Calculated properties

Within r2SCAN+D3(BJ), CsZnP [No. 187] (ε = -2.4% along [1-100], all other strain components zero) is found to have a hole effective mass (harmonic mean over directions) of 0.279 mₑ, an energy difference ΔE with respect to the unstrained lattice of 5.525 meV per atom and a σ_uniaxial (tensile > 0) of -2.696 GPa.
Within DFT-r2SCAN, MnFe5Pt6 [No. 65] (remark: not the ground state) is found to have a calculated E_g of 0.0 eV.
Se [No. 67] (at 1.5 GPa) was studied in HSE06+D3(BJ), where its volume per atom equals 26 Å3/atom. Experiment gives Se (P21/c) at ambient pressure a volume of 28.47 Å³/atom (173 K, diffraction).
Mn3Ni [No. 115] (in the Mn3Rh lattice) was studied in PBEsol+DMFT, where its max. long-lived d moment (PM state) equals 2.483 Bohr magnetons and its maximum equal-time d-shell moment equals 3.008 Bohr magnetons.